DFT results

compound  symmetry  case  method  remark  result  lab value
rhombohedral calcium cadmium oxide (CaCdO2)  R-3m, #166  neutral point defect V_O  r²SCAN  -  net magnetic moment of the vacancy supercell relative to the pristine supercell 0.00 Bohr magnetons  -
YAgIn2  I4/mmm  -  r2SCAN+rVV10  -  formation energy from the elements -0.48 eV/atom  -
L11 silver antimony telluride (11-23)  -  -  r2SCAN+rVV10  perhaps lowered by a distortion  surface energy 0.46 J/m²  -
SrGaSnH  P3m1  -  r2SCAN+rVV10  -  volume per atom 21.7 Å³/atom  volume = 22.59 Å³/atom (diffraction)
orthorhombic strontium tin oxide (SrSn2O3)  Pcca, #54  -  HSE06  -  theoretical bandgap 2.77 eV  -
Hf2NbMn3  Amm2  -  r²SCAN  -  volume per atom 16.9 Å³/atom  -
trigonal AlGeO3  P-31m, #162  -  derived from a search for surface states (r2SCAN)  -  semilocal Eg(surface)/Eg(bulk) 0.00 %  -
tetragonal thulium iridium silicide (Tm5Ir4Si10)  P4/mbm, #127  -  r²SCAN  4f levels left out  theoretical bandgap 0.00 eV  -
InAlP2  P-4m2  V on In's site  the study of a defect (r2SCAN, along one configuration coordinate)  -  FWHM of the defect emission band at 300 K 0.20 eV  -
tetragonal barium yttrium tantalate (Ba2YTaO6)  I4/m, #87  -  r²SCAN  -  formation energy from the elements -3.48 eV/atom  -
orthorhombic intermetallic Sr2IrZn  Amm2, #38  -  r2SCAN+rVV10  -  D_calc 6.58 g cm⁻³; formation energy with respect to competing phases 42 meV/atom; E_coh 3.55 eV/atom; electronic DOS g(EF) 0.44 per eV per atom  -
ZnNi7Ge12O32  Cm  -  r2SCAN+U  -  bulk modulus B 169 GPa  -
monoclinic gold rhodium telluride (AuRhTe4)  P2/m, #10  -  r2SCAN+rVV10  -  formation energy from the elements -0.30 eV/atom  -
orthorhombic intermetallic BaPd3Au2 (110)  Cmmm, #65  -  r²SCAN  -  surface energy 1.10 J/m²  -
FeSi-type PtAl  -  -  HSE06  -  theoretical bandgap 0.00 eV  band gap = 0 eV (a metal, no gap)
hexagonal magnesium palladium silicide (MgPd6Si4)  P-6m2, #187  -  r²SCAN  -  bulk modulus B 165 GPa  -
trigonal Cu4S3I (0001)  P3m1, #156  slab: large  the study of adsorption in HSE06 (starting from r2SCAN+rVV10's structures)  -  energy of adsorption of CO from the Heyd–Scuseria–Ernzerhof (HSE06) functional -0.60 eV  -
tetragonal intermetallic YbSn  P4/mmm, #123  -  r2SCAN+rVV10  -  D_calc 9.37 g cm⁻³; formation energy with respect to competing phases -13 meV/atom; E_coh 3.63 eV/atom; electronic DOS g(EF) 0.61 per eV per atom  -
orthorhombic titanium tantalum nitride (TiTaN)  Cmmm, #65  -  r²SCAN  -  formation energy from the elements -1.19 eV/atom  -
cementite-type Cr3C  -  -  r²SCAN  -  shear modulus 149 GPa; Young's modulus (Y) 355 GPa  -
A15 Mo3Sn (110)  -  -  r2SCAN+rVV10  -  surface energy 2.68 J/m²  -
tetragonal TbBi2O4Cl  P4/mmm, #123  -  r2SCAN+D4  -  D_calc 8.46 g cm⁻³; formation energy with respect to competing phases -86 meV/atom  -
monoclinic Ag12Zn11AuIn12Se36  Cm, #8  -  r2SCAN+rVV10  -  volume per atom 25.8 Å³/atom  -
monoclinic tungsten aluminum silicide (W3Al2Si4)  C2, #5  -  r²SCAN  -  average energy of a set of vacancies 2.31 eV  -